DFT results

## Li<sub>3</sub>La (space group P4/mmm)
PET-OMat-S (machine-learned potential) results
atomic volume: 27.0 Å^3/atom

## Sr<sub>2</sub>HfTiO<sub>6</sub> (space group Amm2), [010] axis strained uniaxially by -3%
DFT-PBE results
atomic volume: 13.2 Å^3/atom

## WVSn<sub>2</sub>S<sub>8</sub> (space group C2/m)
PET-OMAD-S (machine-learned potential) results
atomic volume: 21.4 Å^3/atom

## ordered In<sub>0.5</sub>Ga<sub>0.5</sub>S (space group P4/mmm)
DFT-r2SCAN results
atomic volume: 20.3 Å^3/atom

## rhombohedral LaAlO<sub>3</sub> (space group R-3c), [11-20] axis strained uniaxially by +2.25%
DFT-r2SCAN results
atomic volume: 11.0 Å^3/atom
experiment: unstrained LaAlO3 (R-3c): volume = 10.85 Å³/atom (diffraction)

## Ag3CuIn2Sn2 (space group Pm), +2.4% biaxial strain in the (100) plane
PET-OMat-S (machine-learned potential) results
atomic volume: 21.9 Å^3/atom

## CuPt-ordered In<sub>0.5</sub>Ga<sub>0.5</sub>Sb
DFT (LDA) results
atomic volume: 30.8 Å^3/atom

## Ti<sub>2</sub>HfMoSi<sub>4</sub> (space group Pmm2)
DFT-PBEsol results
atomic volume: 14.9 Å^3/atom

## Y<sub>2</sub>HfSiO<sub>7</sub> (space group Cm)
DFT-PBEsol results
atomic volume: 14.4 Å^3/atom

## BiPO4 (space group Cmcm), +0.75% biaxial strain in the (010) plane
DFT-PBEsol results
atomic volume: 13.4 Å^3/atom
experiment: unstrained BiPO4 (P21/m): volume = 13.44 Å³/atom (diffraction)

## NbPt<sub>3</sub>SSe<sub>7</sub> (space group Pm)
r2SCAN+D3(BJ)-ATM results
remark: doubtful: it relaxed to a cell whose proportions differ from the given one's by over 8%
atomic volume: 22.0 Å^3/atom

## LaIr<sub>3</sub>Si<sub>2</sub> (space group P6/mmm), -2% (0001) biaxial strain
DFT-r2SCAN results
atomic volume: 16.4 Å^3/atom

## ScBa2TaO6 (space group Amm2)
TPSS results
atomic volume: 14.2 Å^3/atom

## Pb2HfRuO6 (space group P4/mmm)
DFT-r2SCAN results
atomic volume: 13.3 Å^3/atom

## SrHfCO (space group R3m), -2.4% (0001) biaxial strain
PET-OMat-S (machine-learned potential) results
atomic volume: 14.6 Å^3/atom

## NbReCo<sub>2</sub>P<sub>2</sub> (space group Pmn2<sub>1</sub>)
PET-OMat-S (machine-learned potential) results
atomic volume: 12.4 Å^3/atom

## Na<sub>2</sub>InAlCl<sub>6</sub> (space group P4/mmm)
PET-MAD-S 1.6 (machine-learned potential) results
atomic volume: 27.4 Å^3/atom

## Fe<sub>3</sub>CoPt<sub>3</sub>Ni<sub>5</sub> (space group Pmmm)
EAM (force field) results
atomic volume: 11.8 Å^3/atom

## simple cubic Ge (space group Pm-3m)
MACE-MPA-0 (machine-learned potential) results
atomic volume: 19.9 Å^3/atom
experiment: Ge (Fd-3m): volume = 22.64 Å³/atom (298 K, diffraction)

## Sn2SiGeO8 (space group Imm2)
DFT-r2SCAN results
atomic volume: 10.4 Å^3/atom

## ZrS<sub>2</sub> (space group Fm-3m)
GFN1-xTB (tight binding) results
atomic volume: 20.4 Å^3/atom

## Hg2ZnTe3 (space group Imm2), +3% uniaxial strain along [010]
DFT-PBE results
atomic volume: 34.6 Å^3/atom

## Ga<sub>3</sub>PAsSb (space group Imm2), [001] axis strained uniaxially by +2.4%
DFT-PBEsol results
atomic volume: 23.8 Å^3/atom

## TaV<sub>3</sub>O<sub>8</sub> (space group Cmmm), +1.6% (100) biaxial strain
PET-OMat-S (machine-learned potential) results
atomic volume: 11.2 Å^3/atom

## CoNi<sub>2</sub>Cu<sub>2</sub> (space group R3m), at 15 gigapascals
EAM (force field) results
atomic volume: 10.5 Å^3/atom

## HfVSiGe (space group Pmm2)
SevenNet-l3i5 (machine-learned potential) results
remark: doubtful: it relaxed to a cell whose proportions differ from the given one's by over 8%
atomic volume: 16.4 Å^3/atom

## MgAg<sub>2</sub>In (space group Fm-3m), [111] axis strained uniaxially by -3%
PBE+D3 results
atomic volume: 19.0 Å^3/atom

## CoNiPAs (space group Pmm2)
DFT-r2SCAN results
atomic volume: 12.9 Å^3/atom

## CSi<sub>2</sub>N<sub>4</sub> (space group P2<sub>1</sub>/m), [010] axis strained uniaxially by +1%
GFN1-xTB (tight binding) results
atomic volume: 9.4 Å^3/atom

## HfVNbN3 (space group Imm2)
DFT-PBEsol results
atomic volume: 10.3 Å^3/atom

## tetragonal LiH<sub>2</sub>N
PET-MAD-S 1.6 (machine-learned potential) results
atomic volume: 7.8 Å^3/atom
experiment: volume = 8.15 Å³/atom (diffraction)

## Pb<sub>2</sub>Sn<sub>4</sub>SSe<sub>5</sub> (space group Cm), [001] axis strained uniaxially by -1.5%
SCAN results
atomic volume: 27.8 Å^3/atom